DFT results

PW91 run on ordered AgTa0.5Nb0.5O3 in R3, #146 finished: mean electron mass = 0.63 m_e
DFT (PBE) run on 2H-silicon carbide in P63mc, #186, input structure: wurtzite (B4) (remark: doubtful: it includes the strain energy of another functional's geometry) finished: energy of formation = -0.23 eV/atom; vs observed: SiC (β, F-43m): formation enthalpy = -0.3466 eV/atom (298 K)
DFT (PBEsol) run on InBNSb in R3m, #160, uniaxial strain ∥ [11-20]: +1.5% finished: volume = 17.2 Å³/atom
r2SCAN meta-GGA run on Ge3C in P-4m2, #115, shear strain of +3.6% between the [100] and [001] directions finished: density of states within about 0.2 eV of the Fermi level = 0.082 states/eV per atom
PBE+D3(BJ) run on AlP2N3 in P3m1, #156 finished: volume = 10.8 Å³/atom
DFT (PBEsol) run on K2MgF2Cl2 in I4/mmm, #139 finished: lattice constant a = 5.079 Å, lattice constant c = 12.48 Å, density = 2.182 g/cm³, mean distance to the nearest neighbour = 2.238 Å
rev-vdW-DF2 run on SbTaS4 in P-6m2, #187 finished: calculated band gap = 0.00 eV
PET-MAD-S 1.6 (machine-learned potential) run on hexagonal boron nitride (remark: doubtful: it includes the strain energy of another functional's geometry) finished: energy relative to the P-6m2 structure = 6.73 meV/atom
RPBE run on ordered Ta0.5Nb0.5P in P-6m2, #187 finished: density of states within about 0.2 eV of the Fermi level = 0.606 states/eV per atom, mean Fermi velocity = 3.469 10⁵ m/s
HSE06@PBE run on ilmenite-type zinc metastannate finished: calculated smallest direct gap = 3.381 eV; vs observed: optical gap = 3.7 eV (at an unstated temperature, by optical absorption)
vdW-DF-cx run on GeSc4Te7 in P-3m1, -1.6% biaxial strain in the (0001) plane finished: volume = 28.5 Å³/atom
HSE06@PBE run on Ag3HBr2 in P-3m1, #164 finished: calculated smallest direct gap = 1.552 eV